Simulation summary

[DFT (LDA)] CuGe2P3 (Imm2, No. 44), on the lattice of CuGe2As3: electronic density of states near the Fermi level (within about 0.2 eV) = 0.107 states/eV per atom
[DFT (LDA)] SrO4 (strontium superoxide) (P2/m, No. 10): electronic density of states near the Fermi level (within about 0.2 eV) = 0.873 states/eV per atom
[DFT-PBEsol] HgBeZn2S2Se2 (P2): volume = 20.7 Å³ per atom
[optB88-vdW] SnGeCO6 (P312, No. 149): volume = 9.4 Å³ per atom
[DFT-r2SCAN] MgCd2S3 (magnesium cadmium sulfide) (P-3m1, No. 164) (remark: without LO-TO splitting): maximum zone-center phonon frequency (no LO-TO splitting) = 323 cm-1
[r2SCAN+SOC] Zr3Zn (I4/mmm): volume = 20.6 Å³ per atom
[SevenNet-0+D3(BJ) (machine-learned potential)] MgGeP2O8 (C2/m, No. 12): incompressibility = 95 GPa
[DFT-r2SCAN] PbCs2Cl2I2 (I4/mmm, No. 139): volume = 44.5 Å³ per atom
[DD-r2SCANH] 2H-SnS2 (P-3m1), +2.4% shear strain between [0001] and [11-20]: calculated lowest direct bandgap = 2.988 eV; vs measured: unstrained SnS2 (P-3m1): smallest direct gap 2.88 eV (optical measurement)
[rVV10] BP (boron monophosphide) (P-6m2, No. 187), -3% uniaxial strain along [1-100], other dimensions held: energy difference ΔE with respect to the unstrained lattice = 19.22 meV atom⁻¹, σ (uniaxial, tension positive) = -12.59 GPa
[DFT-PBEsol] SnCd4Se2Te3 (R3m, No. 160): electronic density of states near the Fermi level (within about 0.2 eV) = 0.144 states/eV per atom
[DFT-HSE06] intermetallic Y4MgZn (P4/mmm, No. 123): volume = 28.3 Å³ per atom
[DFT-HSE06] Au2HgSiSSe3 (Cm): theoretical density = 7.028 g/cm^3, average nearest-neighbor distance = 2.313 Å, unit cell dimension a = 9.007 Å, lattice parameter b = 7.879 Å, c-axis lattice parameter = 7.347 Å, lattice angle β of the conventional cell = 126.1 °
[PET-OMat-S (machine-learned potential)] intermetallic Ni5Ag3 (Cmmm, No. 65) (remark: without LO-TO splitting): maximum zone-center phonon frequency (no LO-TO splitting) = 243 cm-1
[WC+SOC] intermetallic TiPdPt (P63/mmc, No. 194): electronic density of states near the Fermi level (within about 0.2 eV) = 0.756 states/eV per atom
[DFT-r2SCAN] δ-SnAu, +3% uniaxial strain along [1-100], other dimensions held: lowest zone-centre optic mode frequency (negative when imaginary) = 41.79 cm-1